- zircon-type ScVO4 (I41/amd): r2SCAN meta-GGA strongest IR peak position 788 1/cm, integrated intensity of the strongest infrared band 3379 km/mol per formula unit, total IR intensity per unit volume 105.41 km/mol per Å³, relative contribution of the strongest band to the total infrared intensity 46 %, ω_max(Γ) without LO-TO splitting 938 1/cm [lab value: highest zone-centre phonon 914.2 cm⁻¹ (powder, Raman)]
- trigonal CdSe (#154): r²SCAN+D3 (remark: with a line 99% as strong at 131 cm⁻¹) strongest IR peak position 151 1/cm
- triclinic AlVO4 (#2): r2SCAN meta-GGA (remark: with a line 91% as strong at 703 cm⁻¹) strongest IR peak position 732 1/cm
- Mg3MnTe4 (P-3m1): r²SCAN+rVV10 strongest IR peak position 182 1/cm, integrated intensity of the strongest infrared band 1845 km/mol per formula unit, total IR intensity per unit volume 16.90 km/mol per Å³, relative contribution of the strongest band to the total infrared intensity 53 %, ω_max(Γ) without LO-TO splitting 303 1/cm
- cubic ZrTa2O7 (#205): r2SCAN meta-GGA strongest IR peak position 731 1/cm, integrated intensity of the strongest infrared band 9003 km/mol per formula unit, total IR intensity per unit volume 73.06 km/mol per Å³, relative contribution of the strongest band to the total infrared intensity 62 %, ω_max(Γ) without LO-TO splitting 1009 1/cm
- Suzuki phase Li6MgBr8: r2SCAN meta-GGA strongest IR peak position 158 1/cm, integrated intensity of the strongest infrared band 3786 km/mol per formula unit, total IR intensity per unit volume 14.27 km/mol per Å³, relative contribution of the strongest band to the total infrared intensity 80 %, ω_max(Γ) without LO-TO splitting 356 1/cm
- tetragonal BaCu2O2 (#141): r²SCAN+U (remark: with a line 98% as strong at 561 cm⁻¹) strongest IR peak position 593 1/cm
- orthorhombic ScSbS3 (#62): r²SCAN+rVV10 strongest IR peak position 236 1/cm, integrated intensity of the strongest infrared band 870 km/mol per formula unit, total IR intensity per unit volume 27.78 km/mol per Å³, relative contribution of the strongest band to the total infrared intensity 27 %, ω_max(Γ) without LO-TO splitting 368 1/cm
- orthorhombic LiNiMnO4 (#74): r²SCAN+U strongest IR peak position 455 1/cm, integrated intensity of the strongest infrared band 1868 km/mol per formula unit, total IR intensity per unit volume 72.88 km/mol per Å³, relative contribution of the strongest band to the total infrared intensity 38 %, ω_max(Γ) without LO-TO splitting 662 1/cm
- orthorhombic Sr2CuF6 (#64): r²SCAN+U strongest IR peak position 312 1/cm, integrated intensity of the strongest infrared band 315 km/mol per formula unit, total IR intensity per unit volume 13.65 km/mol per Å³, relative contribution of the strongest band to the total infrared intensity 17 %, ω_max(Γ) without LO-TO splitting 514 1/cm
- orthorhombic GeS (#36): r²SCAN+rVV10 (remark: with a line 81% as strong at 277 cm⁻¹) strongest IR peak position 225 1/cm
- trigonal Cr2UO6 (#162): r2SCAN meta-GGA strongest IR peak position 457 1/cm, integrated intensity of the strongest infrared band 4136 km/mol per formula unit, total IR intensity per unit volume 110.37 km/mol per Å³, relative contribution of the strongest band to the total infrared intensity 38 %, ω_max(Γ) without LO-TO splitting 707 1/cm